Computed values

Ho₂V₆Ni₆P₇ (P6̄) by PBE => a-axis length 9.343 angstrom, lattice constant c 3.659 angstrom
CoCuAl (F4̄3m) by r2SCAN => E_form 0.3 eV per atom
omeiite (OsAs₂) by r2SCAN => modulus of rigidity (Hill average) 135.5 GPa, isotropic Young's modulus in the Voigt–Reuss–Hill (VRH) scheme 325.5 GPa, Poisson's ratio from the Hill-averaged bulk and shear moduli 0.201, longitudinal wave speed cL in a polycrystal 5.720 km s⁻¹, polycrystalline transverse sound velocity 3.498 km s⁻¹
MnPtNi2 (Pmmm), +1% uniaxial strain along [001], other dimensions held by PBE => mean NN distance 2.615 angstrom, shortest Mn–neighbor distance in the first coordination shell 2.611 angstrom, longest center-to-vertex distance in the Mn coordination polyhedron 2.697 angstrom
VRuNb₂O₈ (Immm), -2% biaxial strain in the (001) plane by PBEsol (remark: doubtful) => mean density of states in a window of roughly ±0.4 eV centred on EF 0.499 states/eV per atom, DOS spin polarization near EF 51.63 %, maximum local spin moment 0.932 μ_B, E_strain 17.46 meV atom⁻¹, average in-plane stress (σxx + σyy)/2 (tensile > 0) -12.80 GPa
SiGe (P3m1) by MACE-MPA-0 (machine-learned potential) => V/N 22 Å^3/atom
TiSiN₂O (Cm) by LDA => electron effective mass 1.76 m_0
GeSi₂O₆ (C2), +3% biaxial strain in the (001) plane, other dimensions held by PBEsol => electron effective mass 0.54 m_0
AlIn3N2As2 (Pm), -0.75% uniaxial strain along [100] by PBEsol => a-axis length 5.132 angstrom, lattice parameter b 3.659 angstrom, lattice constant c 8.034 angstrom, mass per unit volume 6.048 g/cm^3, mean NN distance 2.184 angstrom, shortest Al–neighbor distance in the first coordination shell 1.879 angstrom
SnSTe (P3m1) by LDA => mean density of states in a window of roughly ±0.4 eV centred on EF 0.424 states/eV per atom
GaAl₂As₃ (P3m1), on the lattice of GaAl2P3 by PBE (remark: without LO-TO splitting) => highest phonon wavenumber at q = 0 (without LO–TO splitting) 413 1/cm
Fe₄Pd (Fmmm) by PBEsol => V/N 12 Å^3/atom
In3Te4 (R-3m), +2.4% biaxial strain in the (0001) plane by PBE+D3(BJ) => V/N 31 Å^3/atom
GeSi₅C₆ (P3m1), -1.5% biaxial strain in the (0001) plane by SevenNet-l3i5 (machine-learned potential) (remark: without LO-TO splitting) => highest phonon wavenumber at q = 0 (without LO–TO splitting) 884 1/cm
ScGaAl4N6 (Cm) by LDA => computed energy gap 3.7 eV
GeSi9 (R3m) by r2SCAN (remark: doubtful: it includes the strain energy of another functional's geometry) => E_form 0.0 eV per atom
PbHfO₂F₂ (R3m) by WC => electron effective mass 0.46 m_0
Pt2Au (P-3m1) by EAM (force field) (remark: without LO-TO splitting) => highest phonon wavenumber at q = 0 (without LO–TO splitting) 130 1/cm
AuCu3-type YPt₃ by PBEsol => incompressibility 197 GPa
NbWS₄ (P6̄m2) by r²SCAN+rVV10 => mean density of states in a window of roughly ±0.2 eV centred on EF 0.423 states/eV per atom
Cs₃CuF₅ (P4/mbm), +1.5% uniaxial strain along [110] by r2SCAN => net magnetic moment μ 0.1 μ_B/atom
PtPdGe2 (Pmn21), at 7.5 GPa by PBE => a-axis length 3.620 angstrom, lattice parameter b 5.730 angstrom, lattice constant c 6.133 angstrom, mass per unit volume 11.66 g/cm^3, mean NN distance 2.491 angstrom, shortest Pd–neighbor distance in the first coordination shell 2.487 angstrom
LaFe3Si2 (P6/mmm) by PBE (remark: not the ground state) => DOS spin polarization near EF -62.48 %, maximum local spin moment 1.333 μ_B
W₂S₃Se (Pmc2₁) by PBE+D3(BJ) => mass per unit volume 8.325 g/cm^3, mean NN distance 2.427 angstrom, a-axis length 3.185 angstrom, lattice parameter b 5.511 angstrom, lattice constant c 12.34 angstrom
Al₄HfZrC₅ (R3m) by PBEsol => mean density of states in a window of roughly ±0.4 eV centred on EF 0.167 states/eV per atom
Rh₃Ge (Pm3̄m), on the lattice of Pd3Ge by LDA => mean density of states in a window of roughly ±0.2 eV centred on EF 1.245 states/eV per atom, average vF 2.420 10⁵ m/s
CdCl2-type anhydrous magnesium chloride by PBE+D3(BJ) => computed direct gap Eg,dir 5.587 eV [measured: band gap = 9.2 eV]
14H-carborundum, -1.6% biaxial strain in the (0001) plane by GFN1-xTB (tight binding) => V/N 11 Å^3/atom [measured: unstrained SiC (P3m1): volume = 10.35 Å³/atom (diffraction)]
RuIrO₄ (Cmmm), -2.4% biaxial strain in the (010) plane, other dimensions held by PBEsol => mean density of states in a window of roughly ±0.2 eV centred on EF 0.441 states/eV per atom, E_strain 33.23 meV atom⁻¹, average in-plane stress (σxx + σyy)/2 (tensile > 0) -22.11 GPa
NaAuTe (P63/mmc), +1% uniaxial strain along [0001] by B3LYP => computed direct gap Eg,dir 0.581 eV
CoNi₂Cu (Cmmm) by r²SCAN+rVV10 => mean density of states in a window of roughly ±0.2 eV centred on EF 0.820 states/eV per atom, average vF 3.432 10⁵ m/s, DOS spin polarization near EF -63.96 %, maximum local spin moment 2.039 μ_B
TiRuCN (R3m) by r2SCAN => V/N 10 Å^3/atom